Calculated properties

Crystal	Space group	Case	Theory	Volume per atom [A^3/atom]	expt.
MoSTe	R3m, #160	(0001) plane strained biaxially by +1%	r2SCAN+D3(BJ)	21.4	-
chalcostibite CuSbS₂	-	(001) plane strained biaxially by -1.6%	DFT (r2SCAN)	20.6	unstrained CuSbS2 (Pnma): volume = 20.70 Å³/atom (diffraction)
intermetallic WPd₃	I4/mmm, #139	-	r2SCAN+SOC	14.8	-
intermetallic Ta₂Li	P2₁/m, #11	-	hybrid DFT (HSE06)	18.0	-
Y4Fe4BC3	I4mm	-	hybrid DFT (HSE06)	15.3	-
GaAl₂P₂As	I4̄m2, #119	-	DFT-PBEsol	21.1	-
SbAs₃N₄O₄	P1, #1	-	DFT (LDA)	15.4	-
vanadium tin nitride (V₃SnN)	Pm3̄m, #221	-	hybrid DFT (HSE06)	12.6	-
AgSbAsF₁₂	P1, #1	-	HSE06+D3(BJ)	14.2	-
BaSr2CaSe4	Cmmm	+0.75% biaxial strain in the (010) plane	DFT (r2SCAN)	31.4	-
cubic double perovskite Sr₂AlTaO₆	-	-1.2% [001] uniaxial strain	hybrid DFT (HSE06)	11.7	-
BaSr₃H₄As₄	Imm2, #44	-	PET-MAD-S 1.6 (machine-learned potential)	24.3	-